{"formula": "orthorhombic LiAsCO", "sg": "Cmcm, #63", "xc": "rVV10", "conduction-band effective mass [m_0]": 0.88}
{"formula": "AlGaV2O8", "sg": "Cm", "xc": "r2SCAN+rVV10", "remark": "doubtful", "conduction-band effective mass [m_0]": 2.20}
{"formula": "cubic TlRhTiMg", "sg": "F-43m, #216", "xc": "LDA (VWN)", "conduction-band effective mass [m_0]": 1.22}
{"formula": "orthorhombic tritantalum pentanitride", "xc": "r2SCAN+SOC", "volume per atom [A^3/atom]": 12.8, "lab value": "volume 12.73 Å³/atom (diffraction)"}
{"formula": "monoclinic ordered Ge0.125Si0.875", "sg": "Cm, #8", "xc": "PET-OMat-S (machine-learned potential)", "volume per atom [A^3/atom]": 20.8}
{"formula": "cubic ZrCo2Sc", "sg": "Fm-3m, #225", "xc": "HSE03", "theoretical E_gap [eV]": 0.00}
{"formula": "MgCd4S2Te3", "sg": "R3m", "xc": "PBEsol+D3(BJ)", "theoretical minimum vertical band gap [eV]": 0.163}
{"formula": "rhombohedral H4SnNBr3", "sg": "R3, #146", "xc": "sX-LDA", "volume per atom [A^3/atom]": 20.6}